Computed values

Within r2SCAN+D3(BJ), tetragonal MgGa2SiN4 (I-42m) (remark: without LO-TO splitting) is found to have a maximum zone-center phonon frequency (no LO-TO splitting) of 817 cm^-1.
Within PBEsol, Al3P2As (C222) (at 4.5 GPa) (remark: without LO-TO splitting) is found to have a maximum zone-center phonon frequency (no LO-TO splitting) of 459 cm^-1.
monoclinic Li5H4F (C2/m) was studied in r2SCAN (remark: without LO-TO splitting), where its maximum zone-center phonon frequency (no LO-TO splitting) equals 1099 cm^-1.
monoclinic francium silver fluoride (FrAgF5) (C2/m) was studied in PET-MAD-S 1.6 (machine-learned potential) (remark: without LO-TO splitting), where its maximum zone-center phonon frequency (no LO-TO splitting) equals 612 cm^-1.
Within r2SCAN, monoclinic Ga2Al2As3Sb (C2) ((001)-plane biaxial strain: -3%, cell clamped out of plane) (remark: without LO-TO splitting) is found to have a maximum zone-center phonon frequency (no LO-TO splitting) of 385 cm^-1.
Within PBEsol, Cu2AlBSe4 (I-4) (remark: without LO-TO splitting) is found to have a maximum zone-center phonon frequency (no LO-TO splitting) of 548 cm^-1.
Ba2Zn2O2SeTe (P3m1) was studied in SevenNet-0 (machine-learned potential) (remark: without LO-TO splitting), where its maximum zone-center phonon frequency (no LO-TO splitting) equals 504 cm^-1.
Within HSE06, CdZrSeO6 (P312) (on the lattice of CdTiSeO6) (remark: without LO-TO splitting) is found to have a maximum zone-center phonon frequency (no LO-TO splitting) of 772 cm^-1.
Within PBEsol, tetragonal Ag-Cu compound AgCu (P4/mmm) (remark: without LO-TO splitting) is found to have a maximum zone-center phonon frequency (no LO-TO splitting) of 211 cm^-1.
Within SOGGA, Sr3VPO8 (R3m) (at 10 GPa) (remark: without LO-TO splitting) is found to have a maximum zone-center phonon frequency (no LO-TO splitting) of 1038 cm^-1.
tetragonal InBN2 (P-4m2) (under biaxial strain of -0.75% in the (110) plane) was studied in PBEsol (remark: without LO-TO splitting), where its maximum zone-center phonon frequency (no LO-TO splitting) equals 886 cm^-1.
Within PBEsol, orthorhombic Ca3GeO (Imma) (remark: without LO-TO splitting) is found to have a maximum zone-center phonon frequency (no LO-TO splitting) of 381 cm^-1.
Ru2Al3 (I4/mmm) (-1.5% biaxial strain in the (110) plane) was studied in PBEsol (remark: without LO-TO splitting), where its maximum zone-center phonon frequency (no LO-TO splitting) equals 430 cm^-1.
ScIn2GaN4 (P3m1) was studied in PBEsol (remark: without LO-TO splitting), where its maximum zone-center phonon frequency (no LO-TO splitting) equals 668 cm^-1.
cubic magnesium zinc indium fluoride (MgZnIn2F6) (Fm-3m) was studied in PET-MAD-S 1.6 (machine-learned potential) (remark: without LO-TO splitting), where its maximum zone-center phonon frequency (no LO-TO splitting) equals 450 cm^-1.
BaAl2PbO6 (R-3) was studied in r2SCAN (remark: without LO-TO splitting), where its maximum zone-center phonon frequency (no LO-TO splitting) equals 605 cm^-1.
rhombohedral cesium lithium phosphide (Cs3Li3P2) (R-3m) (at the lattice parameters of Cs3Li3As2) was studied in LDA (remark: without LO-TO splitting), where its maximum zone-center phonon frequency (no LO-TO splitting) equals 512 cm^-1.
Within PBEsol, MgPb2Se3 (P-3m1) (-1.2% biaxial strain in the (0001) plane) (remark: without LO-TO splitting) is found to have a maximum zone-center phonon frequency (no LO-TO splitting) of 232 cm^-1.
rhombohedral vanadium selenide (V2Se3) (R-3c) was studied in PBEsol (remark: not the ground state; doubtful; without LO-TO splitting), where its maximum zone-center phonon frequency (no LO-TO splitting) equals 303 cm^-1.
Within SevenNet-0 (machine-learned potential), monoclinic Al2Si2O7 (C2/m) (remark: without LO-TO splitting) is found to have a maximum zone-center phonon frequency (no LO-TO splitting) of 1238 cm^-1.
orthorhombic La-Pd-Ir-Mg compound La2PdIrMg4 (Amm2) was studied in PET-OMAD-S (machine-learned potential) (remark: without LO-TO splitting), where its maximum zone-center phonon frequency (no LO-TO splitting) equals 253 cm^-1.
Within PBEsol, tetragonal Pb3Sn2SeTe4 (I4mm) (pressure: 3 GPa) (remark: without LO-TO splitting) is found to have a maximum zone-center phonon frequency (no LO-TO splitting) of 130 cm^-1.
rhombohedral beryllium zinc selenide (BeZnSe2) (R-3m) was studied in HISS (remark: without LO-TO splitting), where its maximum zone-center phonon frequency (no LO-TO splitting) equals 374 cm^-1.
monoclinic Rb2TiBr4I2 (C2/m) was studied in r2SCAN (remark: without LO-TO splitting), where its maximum zone-center phonon frequency (no LO-TO splitting) equals 259 cm^-1.
Within r2SCAN+rVV10, trigonal WMo2Se2Te4 (P3m1) ((0001)-plane biaxial strain: +2%, cell clamped out of plane) (remark: without LO-TO splitting) is found to have a maximum zone-center phonon frequency (no LO-TO splitting) of 294 cm^-1.
Within SevenNet-l3i5 (machine-learned potential), trigonal cobalt nickel tungsten arsenide (CoNiW2As4) (P-3m1) (remark: without LO-TO splitting) is found to have a maximum zone-center phonon frequency (no LO-TO splitting) of 257 cm^-1.
CoB (Pnma) (-1.6% biaxial strain in the (001) plane) was studied in PBEsol (remark: without LO-TO splitting), where its maximum zone-center phonon frequency (no LO-TO splitting) equals 761 cm^-1.
LiTlS (P3m1) (+3.38% shear strain between [0001] and [1-100]) was studied in PBEsol (remark: without LO-TO splitting), where its maximum zone-center phonon frequency (no LO-TO splitting) equals 375 cm^-1.
As measured, MgSiN2 (wurtzite-derived orthorhombic, Pna21) at ambient pressure has a highest zone-centre phonon of 1026 cm⁻¹ (powder, Raman). tetragonal MgSiN2 (I-42d) (pressure: 15 GPa) was studied in r2SCAN (remark: without LO-TO splitting), where its maximum zone-center phonon frequency (no LO-TO splitting) equals 947 cm^-1.
orthorhombic lithium silver chloride (Li2AgCl3) (Immm) was studied in r2SCAN (remark: without LO-TO splitting), where its maximum zone-center phonon frequency (no LO-TO splitting) equals 378 cm^-1.
Ca3BrCl5 (Amm2) was studied in PBEsol (remark: without LO-TO splitting), where its maximum zone-center phonon frequency (no LO-TO splitting) equals 232 cm^-1.
Within PBEsol, rhombohedral indium gallium nitride (InGa3N4) (R3m) (sheared by +2.25% between the [1-100] and [11-20] axes) (remark: without LO-TO splitting) is found to have a maximum zone-center phonon frequency (no LO-TO splitting) of 710 cm^-1.